Calculated properties

α-quartz SiO2 in P3221, at 4 GPa by AM05 → theoretical minimum direct energy gap 6.519 eV; vs observed: SiO2 (P42/mnm) at ambient pressure: optical gap = 8.75 eV (single crystal, 290 K, optical absorption threshold)
Ag$_{3}$Ge in Pm-3m by rev-vdW-DF2 → mean atomic volume 17.8 Å3/atom
BaSrAg$_{4}$ in Immm, on the lattice of BaSrCu4 by SG4 → DOS near E$_{F}$ (about ±0.2 eV) 0.425 states/eV per atom
C15 TiCo2 in Fd-3m by PET-MAD-S 1.6 (machine-learned potential) (remark: without LO-TO splitting) → top zone-centre optical mode 400 cm-1
NbV2RuN4 in P3m1 by HSE06 → theoretical VBM–CBM gap 0.00 eV
Hf$_{6}$NiSb$_{2}$ in P-62m, on the lattice of Hf6NiGa2 by r2SCAN → DOS near E$_{F}$ (about ±0.2 eV) 0.486 states/eV per atom
Ga$_{4}$AlAs$_{3}$N$_{2}$ in C2, at 8 GPa by r2SCAN → mean atomic volume 16.1 Å3/atom
ScAlRu2 in Fm-3m by vdW-DF3-opt2 → heat of formation -0.56 eV per atom
Al$_{2}$B$_{2}$PAs$_{3}$ in Cm by PBEsol → lowest optical-branch frequency at the BZ center (negative for an imaginary mode) 66.80 cm-1
Zr$_{2}$Cu$_{4}$ZnAl in P-3m1, on the lattice of Zr2Ni4ZnAl by HSE06 → DOS near E$_{F}$ (about ±0.2 eV) 0.356 states/eV per atom
CaPdH$_{6}$ in R-3m by PET-MAD-S 1.6 (machine-learned potential) → mean atomic volume 9.3 Å3/atom
Ta$_{2}$AlSn$_{3}$ in Fmm2 by HSE06 → compression modulus 99 GPa
Mn2Ge in P63/mmc by r2SCAN+SOC → DOS near E$_{F}$ (about ±0.2 eV) 0.499 states/eV per atom, maximum atom-resolved spin moment 3.406 Bohr magnetons, largest magnitude of the atomic orbital moment μ$_{L}$ 0.014 Bohr magnetons
Li$_{2}$ZnSnS$_{3}$Se in P1 by AM05 → mean atomic volume 22.4 Å3/atom
GaAlN2 in R3m by PET-OMat-S (machine-learned potential) → mean atomic volume 11.2 Å3/atom
AgNi$_{2}$Au$_{2}$Sn in Imm2 by r2SCAN → ρ$_{calc}$ 12.36 g cm⁻³, average distance from each atom to its closest neighbor 2.616 Å, lattice parameter a 5.116 Å, lattice parameter b 5.583 Å, c-axis lattice parameter 6.944 Å, average distance between Ni and its 6 nearest neighbours 2.565 Å
InAg$_{4}$Sn in C2/m, on the lattice of AuAg4Sn by PET-OMat-S (machine-learned potential) → lowest optical-branch frequency at the BZ center (negative for an imaginary mode) 54.19 cm-1
AgSn in Cmcm by HISS+SOC (remark: doubtful: it relaxed to a cell whose proportions differ from the given one's by over 8%) → theoretical VBM–CBM gap 0.00 eV
rhombohedral sulphur in R-3 by r2SCAN+D3(BJ) → mean atomic volume 23.2 Å3/atom; vs observed: volume = 23.56 Å³/atom (183 K, diffraction)
Fr$_{5}$CuO$_{2}$Po in P4/mmm, +1% uniaxial strain along [110] by r2SCAN → mean atomic volume 41.0 Å3/atom
PbHg$_{2}$SeTe$_{2}$ in P3m1 by vdW-DF2 → mean atomic volume 33.3 Å3/atom
tungsten digermanide in I4/mmm, -1% uniaxial strain along [110] by r2SCAN → mean lateral strain ε$_{lat}$ 0.149 %
Pd2Al in Cmc21 by LDA → theoretical VBM–CBM gap 0.00 eV
ZrRuS in F-43m by AM05 → mean atomic volume 17.0 Å3/atom